Computed values

Calculations on HfFeNi6 (space group P4/mmm) (+2% uniaxial deformation along [001], cell otherwise fixed) with AM05 yield an electronic DOS in a window of about ±0.2 eV centered on the Fermi energy of 0.577 states/eV per atom, a spin polarization near the Fermi level of -32.50 % and a maximum local spin moment of 3.004 μB.
Calculations on MgSc3O (space group Cmmm) with optB88-vdW (remark: doubtful: it includes the strain energy of another functional's geometry) yield a heat of formation of -1.4 eV/atom.
With r2SCAN+D3(BJ), we obtain for Hf3PtSe8 (space group P-3m1) a lattice constant a of 3.732 Å, a lattice parameter c of 24.09 Å, a crystal density of 7.785 g/cm^3, an average nearest-neighbor distance of 2.623 Å, a shortest Hf–neighbor distance in the first coordination shell of 2.660 Å and a longest Hf–X distance (X = first-shell neighbor) of 2.660 Å.
With r2SCAN meta-GGA, we obtain for InAl7As7P (space group Cm) (at 8 GPa) a hole effective mass (harmonic mean over directions) of 0.328 m₀.
With DFT (PBEsol), we obtain for sodium aluminum tungstate (NaAlW2O8) (space group P-3m1) (remark: doubtful) a hole effective mass (harmonic mean over directions) of 2.323 m₀.
Calculations on Cr3W6Mo2 (space group C2/m) with r2SCAN meta-GGA yield a crystal density of 14.82 g/cm^3, an average nearest-neighbor distance of 2.647 Å, a lattice constant a of 27.75 Å, a cell length b of 4.355 Å, a lattice parameter c of 2.695 Å and a lattice parameter β (conventional cell) of 93.78 degrees.
Calculations on zinc telluride (ZnTe) (space group P6_3mc) ((0001) plane strained biaxially by +1%) with PET-OMat-S (machine-learned potential) yield an elastic strain energy of 1.595 meV atom⁻¹ and a mean biaxial stress (tension positive) of 0.851 GPa.
With HISS, we obtain for ZrFeH (space group Pmma) a magnetization M of 0.3 μB per atom.
Experiment gives NbS3 (P-1) a band gap of 1.0 eV (photoconduction edge). With DFT (PBEsol), we obtain for NbS3-I (space group P-1) a calculated bandgap of 0.3 eV.
With DFT (PBEsol), we obtain for Gd2S2Te (space group P-3m1) a heat of formation of -1.9 eV/atom.
With HSE06 hybrid DFT, we obtain for MgHfN2 (space group P3m1) ((11-20) plane strained biaxially by -0.5%) a calculated lowest direct bandgap of 4.440 eV, an elastic strain energy of 0.761 meV atom⁻¹ and a mean biaxial stress (tension positive) of -1.981 GPa.
With DFT (PBEsol), we obtain for Mg2AlSi2 (space group Immm) a calculated bandgap of 0.0 eV.
Calculations on VCu2 (space group Immm) with DFT (PBEsol) yield a volume of 12 A^3/atom.
Calculations on RaSrBiSbO6 (space group F-43m) with PET-MAD-S 1.6 (machine-learned potential) (remark: without LO-TO splitting) yield a highest optical phonon frequency at Γ of 674 1/cm.
With TASK, we obtain for orthorhombic molybdenum monoboride an electronic DOS in a window of about ±0.2 eV centered on the Fermi energy of 0.408 states/eV per atom and an average vF of 6.224 10⁵ m/s.
With r2SCAN meta-GGA, we obtain for Ni3P2 (space group P4/mbm) (pressure: 6 GPa) a lattice constant a of 5.621 Å, a lattice parameter c of 3.606 Å, a crystal density of 6.940 g/cm^3, an average nearest-neighbor distance of 2.134 Å and a P-site bond distance averaged over the first neighbor shell of 2.077 Å.
As measured, HfNi2Sn (Fm-3m) has a Debye temperature of 280 K (Heusler). With N12, we obtain for full-Heusler HfNi2Sn an elastic stiffness coefficient c44 of 76.08 GPa, a ν_VRH of 0.344, a longitudinal sound speed in the polycrystalline material of 4.587 km/s, a transverse elastic wave velocity in the polycrystal of 2.238 km/s and a Debye temperature from elastic constants of 304.5 K.
Calculations on Hf4TiSe8Te2 (space group P3m1) with r2SCAN+rVV10 yield a volume of 26 A^3/atom.
With DFT (PBEsol), we obtain for ordered Zr0.75Ti0.25O2 (space group I-42m) ((001) plane strained biaxially by +0.8%) an elastic strain energy of 1.975 meV atom⁻¹ and a mean biaxial stress (tension positive) of 3.949 GPa.
With DFT-LDA, we obtain for Re5Fe (space group Cmmm) an electronic DOS in a window of about ±0.2 eV centered on the Fermi energy of 1.009 states/eV per atom, a spin polarization near the Fermi level of -4.90 % and a maximum local spin moment of 1.000 μB.
Calculations on CH7N3O3 (space group P2_1/c) with r2SCAN meta-GGA (remark: doubtful) yield an electron band mass of 8.91 m₀.
Calculations on MnRu2In3 (space group P4/mmm) with DFT-LDA yield a heat of formation of 0.1 eV/atom.
With PBEsol+D3(BJ), we obtain for LaAuCuGa2 (space group P4/nmm) (+1% biaxial strain in the (001) plane) an electronic DOS in a window of about ±0.2 eV centered on the Fermi energy of 0.602 states/eV per atom.
With r2SCAN+D3(BJ), we obtain for HfTiV2Se2Te6 (space group P1) (cell parameters taken from HfTiZr2Se2Te6) an electronic DOS in a window of about ±0.4 eV centered on the Fermi energy of 0.504 states/eV per atom, a spin polarization near the Fermi level of 55.71 % and a maximum local spin moment of 1.732 μB.